bcc Fe: theory against experiment

Net moment. Experiment gives 2.22 μB (saturation moment per atom, magnetization), 2.2 μB (saturation moment per atom, bcc), 2.217 μB (saturation moment per atom) and 2.219 μB (saturation moment per atom, bcc). Calculations give 2.737 μB/atom with HSE06, 2.091 μB/atom with PBEsol+SOC, 2.161 μB/atom with PBE+rVV10L, 2.13 μB/atom with PBEsol, 2.14 μB/atom with rev-vdW-DF2, 2.64 μB/atom with r²SCAN+D3, 2.135 μB/atom with LDA (VWN), 2.87 μB/atom with PBE0, 2.17 μB/atom with PBE, 2.15 μB/atom with vdW-DF3-opt2, 2.646 μB/atom with r²SCAN, 2.053 μB/atom with LDA, 2.82 μB/atom with r²SCANh and 2.061 μB/atom with MS2.

Young's modulus. Measurements give 200 GPa (α), 211 GPa (electrolytic iron), 212 GPa (polycrystal, 293 K, flexural resonance) and 210 GPa (99% Fe). Calculations give 258.1 GPa with AM05, 221.9 GPa with MEAM (force field), 266.5 GPa with PBEsol, 177 GPa with r²SCAN, 154 GPa with r²SCANh, 68.99 GPa with SCAN, 186 GPa with RPBE, 221.1 GPa with PBE, 167.3 GPa with rSCAN, 166.5 GPa with BLYP, 259.7 GPa with revTPSS, 262 GPa with revPBE+D3, 181 GPa with r²SCAN+D4 and 305.8 GPa with LDA.

C44. Experiment gives 116 GPa (bcc, 250 K), 114 GPa (single crystal, 300 K) and 116.5 GPa (single crystal, 298 K, adiabatic). Calculations give 101 GPa with r²SCAN+D4, 98.91 GPa with PET-OMat-S (machine-learned potential), 151.6 GPa with LDA, 84 GPa with RPBE, 121.5 GPa with MEAM (force field), 118.6 GPa with revTPSS, 72.3 GPa with vdW-DF2, 100.2 GPa with SevenNet-l3i5 (machine-learned potential), 98.75 GPa with PBE, 127.1 GPa with PBEsol, 99.66 GPa with r²SCAN, 113.6 GPa with rev-vdW-DF2, 124.1 GPa with AM05 and 96.53 GPa with rSCAN.